{"compound": "Be₄Co₃S₇", "space_group": "No. 5", "method": "r²SCAN", "E_form [eV/atom]": -0.89}
{"compound": "Mn₅FeZn₂C₂", "space_group": "No. 123", "method": "r²SCAN", "net magnetic moment μ [Bohr magnetons per atom]": 1.51}
{"compound": "Mn₂BeAl", "space_group": "No. 225", "method": "r²SCAN", "net magnetic moment μ [Bohr magnetons per atom]": 1.15}
{"compound": "CmNiSnH₂", "space_group": "No. 194", "method": "r²SCAN", "E_form [eV/atom]": -0.50}
{"compound": "LaCo₂As₂", "space_group": "No. 139", "method": "r²SCAN", "in-plane strain for the best match to the Fe(001) substrate without symmetry breaking [%]": 0.3, "minimum matching area on Fe(001) within 2% lattice mismatch [Å²]": 16, "misfit strain for the best simple lattice match to Fe(001) [%]": 0.3}
{"compound": "BaLaFe₂O₅", "space_group": "No. 123", "method": "r²SCAN", "net magnetic moment μ [Bohr magnetons per atom]": 0.00}
{"compound": "CaYMn₂Si₂", "space_group": "No. 99", "method": "r²SCAN", "density [g/cm³]": 4.10, "E_hull (compound itself excluded from the hull) [meV per atom]": 41, "atomisation energy per atom [eV/atom]": 4.22, "DOS at EF [per eV per atom]": 0.76}
{"compound": "B31 MnP", "method": "r²SCAN", "net magnetic moment μ [Bohr magnetons per atom]": 0.00, "measured": "net moment 0.645 μB/atom (roughly, in the ferromagnetic phase, which becomes helical below 50 K)"}
{"compound": "MnNiAs", "space_group": "No. 131", "method": "r²SCAN", "calculated bandgap [eV]": 0.00}
{"compound": "pyrochlore FeF₃", "method": "r²SCAN+U", "E_form [eV/atom]": -2.61, "measured": "FeF3 (trigonal, R-3c): formation enthalpy -1042 kJ/mol"}
{"compound": "CuNi₃O₄", "space_group": "No. 129", "method": "PBE+U", "cell volume per atom [Å^3/atom]": 9.6}
{"compound": "Sr2TcO4", "space_group": "I4/mmm", "method": "r²SCAN", "E_form [eV/atom]": -2.62}
{"compound": "Mn₂Ni₂CuGa", "space_group": "No. 107", "method": "r²SCAN", "max. atomic moment [μ_B]": 3.84, "saturation magnetisation μ_0M_s [T]": 1.41, "abs((N_↑ − N_↓)/(N_↑ + N_↓)) at EF [%]": 8, "energy change from FM to the most stable non-FM ordering [meV per magnetic atom]": 11.2}
{"compound": "Cs₃Co₅Fe₂Se₁₀", "space_group": "No. 119", "method": "r²SCAN", "net magnetic moment μ [Bohr magnetons per atom]": 0.00}
{"compound": "LiCl(110) slab", "space_group": "No. 216", "method": "HSE06, with the vacuum from r²SCAN", "IP_HSE06 [eV]": 8.57, "HSE06 electron affinity [eV]": 1.19}
{"compound": "Bi₂Mn₂O₃Se₂", "space_group": "No. 139", "method": "r²SCAN", "net magnetic moment μ [Bohr magnetons per atom]": 0.00}